First-principles data

compound & space group & case & expt. & functional & remark & result \\
\hline
PbGeSSe & Pmc2$_1$, orthorhombic & -1% biaxial strain in the (010) plane & - & PW91 & doubtful & m$_e$* 0.22 m₀ \\
CuAu-ordered GaInP2 & P-4m2 & +1.6% biaxial strain in the (001) plane & - & GGA-PBEsol & - & cell volume per atom 23.0 Å³ per atom \\
Zn$_3$Mn & P-6m2, hexagonal & - & Zn3Mn (Pm-3m): volume 14.38 Å³/atom (diffraction) & GGA-PBEsol & not the ground state & cell volume per atom 13.0 Å³ per atom \\
Fe2CoNi & Pmmm & +0.5% uniaxial strain along [010] & - & GGA-PBEsol & - & longest Co–neighbour distance in the first coordination sphere 2.498 Å \\
Mo$_4$W$_2$TaTi & P4/mmm, tetragonal & +2.25% biaxial strain in the (001) plane, other dimensions held & - & GGA-PBEsol & - & mean nearest-neighbour (NN) spacing 2.766 Å; shortest Mo–X distance (X in the first shell) 2.764 Å; longest Mo–neighbour distance in the first coordination sphere 2.772 Å \\
cubic perovskite MoPbO$_3$ & - & - & - & GGA-PBE & - & D(E) averaged from about 0.2 eV below to about 0.2 eV above E$_F$ 0.429 states/eV per atom \\
Sn$_3$Si$_4$C$_5$Ge$_2$ & Cm, monoclinic & at 4.5 GPa & - & r²SCAN & - & lattice parameter a 13.05 Å; lattice constant b 3.149 Å; c 9.951 Å; theoretical density 5.476 g/cm^3; mean nearest-neighbour (NN) spacing 2.020 Å; shortest Si–X distance (X in the first shell) 1.815 Å \\
Pt$_2$Co$_3$Si$_{10}$ & I4/mmm, tetragonal & -1% biaxial strain in the (100) plane & - & r²SCAN & - & c 28.41 Å; theoretical density 6.914 g/cm^3; mean nearest-neighbour (NN) spacing 2.312 Å; shortest Co–X distance (X in the first shell) 2.272 Å; longest Co–neighbour distance in the first coordination sphere 2.326 Å; relative change in the (100) interplanar spacing 0.889 % \\
Al$_3$As$_2$Sb & P2/m, monoclinic & - & - & r²SCAN & - & mean distance between the aluminum site and the 6 closest atoms 2.718 Å \\
Cu2InGaTe4 & I-4 & - & - & GGA-PBEsol & - & theoretical density 6.070 g/cm^3; mean nearest-neighbour (NN) spacing 2.590 Å; lattice parameter a 6.077 Å; c 12.18 Å; mean distance between the tellurium site and the 4 closest atoms 2.637 Å \\
CdNa & Pmmn, orthorhombic & - & - & WC & - & cell volume per atom 23.9 Å³ per atom \\
Au$_2$In$_3$Ag$_3$ & Pmm2, orthorhombic & at 4 GPa & - & LAK & - & D(E) averaged from about 0.2 eV below to about 0.2 eV above E$_F$ 0.278 states/eV per atom \\
NaBiO2 & R-3m & - & NaBiO2 (C2/c): volume 15.60 Å³/atom (diffraction) & SevenNet-0 (machine-learned potential) & - & cell volume per atom 15.6 Å³ per atom \\
SnSi$_5$C$_6$ & P3m1, trigonal & +2.25% biaxial strain in the (0001) plane, other dimensions held & - & GFN1-xTB (tight binding) & - & m$_e$* 0.81 m₀ \\
Al$_3$B$_5$As$_8$ & Pm, monoclinic & at 6 GPa & - & PBE+D3(BJ) & - & cell volume per atom 15.1 Å³ per atom \\
Hg$_3$Cd$_3$S$_4$Se$_2$ & Cm, monoclinic & - & - & SevenNet-0 (machine-learned potential) & without LO-TO splitting & highest phonon wavenumber at q = 0 (without LO–TO splitting) 263 cm⁻¹ \\
MoHfO$_5$ & Cm, monoclinic & Cm order with 71% unlike pairs & - & r²SCAN & doubtful & m$_e$* 2.66 m₀ \\
BiTeI & - & 2D sheet, -1% biaxial strain in its plane & - & HSE03 & doubtful & ionization energy 6.17 eV \\
AlInO$_3$ & R3c, rhombohedral & - & - & MACE-MPA-0 (machine-learned potential) & - & elastic modulus C$_{44}$ 84.40 GPa; isotropic Poisson ratio (VRH) 0.269; longitudinal sound speed in the polycrystalline material 6.954 km/s; transverse elastic wave velocity in the polycrystal 3.909 km/s; Debye temperature from elastic wave velocities 590.3 K \\
Al3Ta3N8 & P-6 & at 5 GPa & - & LDA & - & ΔV/V$_0$ -2.969 % \\
Nb5S8 & - & sheet, +0.8% biaxial strain in its plane & - & RPBE & - & work function 5.86 eV \\
MnNiAs2 & P-3m1 & -1.2% biaxial strain in the (0001) plane & - & GGA-PBE & not the ground state & relative change in the (0001) interplanar spacing 1.220 % \\
Fe3Nb3Si5Ge & Immm & - & - & GGA-PBE & - & net magnetic moment μ 0.00 μB per atom \\
GaScO$_3$ & Cm, monoclinic & -0.8% biaxial strain in the (010) plane & - & r²SCAN & - & cell volume per atom 11.1 Å³ per atom \\